{"compound": "Mg4Zn2STe5", "space_group": "P3m1, No. 156", "system": "at the lattice parameters of Mg4Sn2STe5", "method": "r2SCAN", "mean distance to the nearest neighbour [Å]": 2.760, "mean distance from the Zn site to its 6 nearest neighbours [Å]": 2.992}
{"compound": "In6P4AsSb", "space_group": "P3m1, No. 156", "system": "(0001) in-plane biaxial strain of -2%", "method": "r2SCANh", "calculated smallest direct gap [eV]": 0.206}
{"compound": "InCuFe2S4", "space_group": "I-42m, No. 121", "system": "(001) in-plane biaxial strain of +1.5%", "method": "PBEsol+DMFT", "calculated band gap [eV]": 0.00}
{"compound": "HgMg2S3", "space_group": "P3m1, No. 156", "method": "HSE06", "volume [Å³ per atom]": 23.8}
{"compound": "AlSCl", "space_group": "R3m, No. 160", "system": "uniaxial strain ε = -0.8% along [11-20]", "method": "LDA", "calculated band gap [eV]": 3.37}
{"compound": "SrCrF4", "space_group": "I4/mcm, No. 140", "system": "ferromagnetically ordered", "method": "PBEsol+SOC", "largest spin moment on one atom [μB]": 3.634, "largest orbital moment on one atom, in size [μB]": 0.015}
{"compound": "Ge3Se4", "space_group": "C2/m, No. 12", "system": "(010) in-plane biaxial strain of +1.6%", "method": "r2SCAN", "lattice constant a [Å]": 14.72, "lattice constant b [Å]": 3.719, "lattice constant c [Å]": 6.701, "density [g/cm³]": 5.392, "mean distance to the nearest neighbour [Å]": 2.645, "shortest distance from Se to its first shell of neighbours [Å]": 2.600}
{"compound": "ZrAuAl", "space_group": "Imma, No. 74", "method": "LDA", "remark": "doubtful: it includes the strain energy of another functional's geometry", "formation energy [eV per atom]": -0.63}
{"compound": "C3F6", "space_group": "P-1, No. 2", "system": "2 GPa", "method": "r2SCAN+D3(BJ)", "calculated band gap [eV]": 5.31}
{"compound": "NbCoCu4", "space_group": "F-43m, No. 216", "method": "PET-OMat-S (machine-learned potential)", "formation energy [eV per atom]": 0.10}
{"compound": "krypton difluoride (KrF2)", "space_group": "Fm-3m, No. 225", "system": "4 GPa", "method": "optPBE-vdW", "remark": "doubtful: it includes the strain energy of another functional's geometry", "enthalpy relative to the I4/mmm structure [meV/atom]": 672.0}
{"compound": "ScGeNO2", "space_group": "Imma, No. 74", "method": "PBEsol", "volume [Å³ per atom]": 10.0}
{"compound": "InB4N5", "space_group": "I-4, No. 82", "method": "PBEsol", "remark": "without LO-TO splitting", "highest zone-center phonon [cm⁻¹]": 1003}
{"compound": "VSn2S4Se2", "space_group": "P-3m1, No. 164", "method": "vdW-DF2", "magnetic moment [μB per atom]": 0.11}
{"compound": "NbSnPtS6", "space_group": "P3m1", "system": "+2.25% shear strain between [1-100] and [11-20]", "method": "MS-PBEl", "calculated band gap [eV]": 0.00}
{"compound": "ordered PbZr0.5Ti0.5O3", "space_group": "Pmm2, No. 25", "system": "(001) in-plane biaxial strain of +1.5%", "method": "PBE0", "calculated band gap [eV]": 4.11}
{"compound": "Ti2SiN", "space_group": "R-3m, No. 166", "method": "PBEsol", "elastic constant C13 [GPa]": 124.0, "elastic constant C33 [GPa]": 346.4, "elastic constant C44 [GPa]": 31.39, "Poisson's ratio (Hill average)": 0.371, "longitudinal speed of sound in a polycrystal [km/s]": 7.364, "transverse speed of sound in a polycrystal [km/s]": 3.340}
{"compound": "C14 TiCr2", "system": "6 GPa", "method": "r2SCAN+rVV10", "volume [Å³ per atom]": 12.8, "measured": "TiCr2 (P63/mmc) at ambient pressure: volume 14.05 Å³/atom (diffraction)"}
{"compound": "HfIrCuIn", "space_group": "F-43m, No. 216", "method": "WC", "formation energy [eV per atom]": -0.43}
{"compound": "NbCu3", "space_group": "Pm-3m", "method": "HSE06", "remark": "doubtful: it includes the strain energy of another functional's geometry", "formation energy [eV per atom]": 0.39}
{"compound": "RhCu2Al4", "space_group": "Cmmm, No. 65", "method": "HSE06", "calculated band gap [eV]": 0.00}
{"compound": "Sn2PtS3Se3", "space_group": "P3m1", "system": "-1% uniaxial strain along [1-100]", "method": "rev-vdW-DF2", "volume [Å³ per atom]": 22.8}
{"compound": "MgSnAs2O8", "space_group": "C2/m, No. 12", "method": "PBEsol", "electron effective mass [electron masses]": 0.36}
{"compound": "Ni3In2Te2", "space_group": "C2/m, No. 12", "method": "PBEsol", "density of states within about 0.2 eV of the Fermi level [states/eV per atom]": 0.471}
{"compound": "Hf2VTiO8", "space_group": "C222", "method": "LDA", "density of states within about 0.4 eV of the Fermi level [states/eV per atom]": 0.292, "spin polarisation near the Fermi level [%]": 87.13, "largest spin moment on one atom [μB]": 0.874}
{"compound": "Sc8ZrN6", "space_group": "R-3, No. 148", "system": "1.5 GPa", "method": "PBEsol", "density of states within about 0.4 eV of the Fermi level [states/eV per atom]": 0.357}
{"compound": "LuGa2Al2", "space_group": "I4/mmm, No. 139", "system": "(001) in-plane biaxial strain of +1%", "method": "r2SCAN", "density of states within about 0.2 eV of the Fermi level [states/eV per atom]": 0.407, "mean in-plane stress, positive in tension [GPa]": 1.306}
{"compound": "Sc2Nb2Fe2SiGe3", "space_group": "Cm", "system": "+0.75% biaxial strain in the (100) plane", "method": "SG4", "density of states within about 0.2 eV of the Fermi level [states/eV per atom]": 0.716}
{"compound": "C15H10O2", "space_group": "P-1", "method": "LDA", "hole mass (harmonic mean over directions) [m_e]": 2.324}
{"compound": "TaMoN", "space_group": "P4/nmm, No. 129", "method": "RPA@r2SCAN", "formation energy [eV per atom]": -0.83}
{"compound": "NaHg", "space_group": "Cmcm, No. 63", "system": "3 GPa", "method": "PBEsol", "lattice constant a [Å]": 6.411, "lattice constant b [Å]": 10.79, "lattice constant c [Å]": 5.046, "density [g/cm³]": 8.506, "mean distance to the nearest neighbour [Å]": 3.085, "shortest distance from Na to its first shell of neighbours [Å]": 3.088, "measured": "NaHg (Cmcm): a = 7.19, b = 10.79, c = 5.21 Å (diffraction, on the paper's own axes)"}
{"compound": "GePoTe", "space_group": "P2_1/m, No. 11", "method": "rev-vdW-DF2", "mean distance from the Po site to its 3 nearest neighbours [Å]": 3.084}